Calculated properties

tetragonal Hf2Si2PI (P4mm, No. 99) | WC (remark: doubtful: it includes the strain energy of another functional's geometry) | formation energy from the elements -0.7 eV per atom
tetragonal ScInAl2N4 (I-4, No. 82) | LDA | formation energy from the elements -1.4 eV per atom
orthorhombic WAl3N2 (Imm2, No. 44) | LAK | formation energy from the elements -0.2 eV per atom
monoclinic Sn5CuO6 (Pm, No. 6) | rSCAN (remark: doubtful: it includes the strain energy of another functional's geometry) | formation energy from the elements -1.3 eV per atom
B2 cobalt aluminide | AM05 | formation energy from the elements -0.6 eV per atom [lab value: formation enthalpy -26.4 kcal/mol, or -0.572 eV/atom (CsCl type)]
tetragonal SrPd2Ga2 (I4/mmm, No. 139) | PBE | formation energy from the elements -0.7 eV per atom
tetragonal Co2NiCu (I4/mmm, No. 139) | PBE | formation energy from the elements 0.1 eV per atom
cubic germanium monotelluride (F-43m, No. 216) | PBE | formation energy from the elements 0.1 eV per atom [lab value: GeTe (R3m): formation enthalpy -49.6 kJ/mol (at 298 K)]
TiCoNiSi6 (P3m1) | PBEsol | formation energy from the elements -0.5 eV per atom
MoCrGe2S2 (P2/m) | PBE (remark: not the ground state; doubtful: it includes the strain energy of another functional's geometry) | formation energy from the elements -0.1 eV per atom
tetragonal Pt2CuAl (P4/mmm, No. 123) | PET-OMat-S (machine-learned potential) | formation energy from the elements -0.7 eV per atom
Ti4Si3Ge (P2/m) | LDA (remark: doubtful: it includes the strain energy of another functional's geometry) | formation energy from the elements -0.6 eV per atom
monoclinic Sn4S2TeSe (Pm, No. 6) | rVV10 | formation energy from the elements -0.5 eV per atom
orthorhombic BaYO3 (Imma, No. 74) | AM05 | formation energy from the elements -2.8 eV per atom
trigonal TaNbC2 (P3m1, No. 156) | RPBE (remark: doubtful: it includes the strain energy of another functional's geometry) | formation energy from the elements -0.6 eV per atom
hieratite (potassium silicofluoride) | SevenNet-0 (machine-learned potential) | formation energy from the elements -3.1 eV per atom [lab value: formation enthalpy -2956 kJ/mol (298 K)]
orthorhombic Pb3Se2Te (Immm, No. 71) | PBEsol (remark: doubtful: it includes the strain energy of another functional's geometry) | formation energy from the elements -0.5 eV per atom
trigonal Hg3Zn3S5Se (P3m1, No. 156) | WC | formation energy from the elements -0.5 eV per atom
Ge5Se4Te (C2/m) | r²SCAN | formation energy from the elements -0.1 eV per atom
Na2CoVF7 (C2/m) | PBE+U | formation energy from the elements -2.9 eV per atom
tetragonal CaNiSb (I41md, No. 109) | PBE | formation energy from the elements -0.6 eV per atom
tetragonal SiSn (I-4m2, No. 119) | optB86b-vdW (remark: doubtful: it includes the strain energy of another functional's geometry) | formation energy from the elements 0.3 eV per atom
magnesium aluminum oxide spinel (Fd-3m, No. 227) | LDA (remark: doubtful: it includes the strain energy of another functional's geometry) | formation energy from the elements -3.5 eV per atom [lab value: formation enthalpy -2299.9 kJ/mol (spinel)]
trigonal ZrTa (P-3m1, No. 164) | PBEsol | formation energy from the elements 0.2 eV per atom
TiTaGe2Si2 (F222) | r2SCAN+rVV10 (remark: doubtful: it includes the strain energy of another functional's geometry) | formation energy from the elements -0.4 eV per atom
orthorhombic TiWSi4 (Amm2, No. 38) | PBEsol | formation energy from the elements -0.3 eV per atom
rhombohedral Ga3Al4NAs6 (R3m, No. 160) | PBEsol | formation energy from the elements -0.3 eV per atom
Al5InGa2P2As6 (Pm) | PET-MAD-S 1.6 (machine-learned potential) | formation energy from the elements -0.6 eV per atom
trigonal TiSiC2 (P3m1, No. 156) | PBEsol (remark: doubtful: it includes the strain energy of another functional's geometry) | formation energy from the elements -0.1 eV per atom
MgTm2Ni2 (P4/mbm) | PBE | formation energy from the elements -0.4 eV per atom
orthorhombic SbInS2Te (Imm2, No. 44) | PET-OMat-S (machine-learned potential) | formation energy from the elements -0.2 eV per atom
trigonal WReS3Se (P3m1, No. 156) | PBE (remark: doubtful: it includes the strain energy of another functional's geometry) | formation energy from the elements -0.5 eV per atom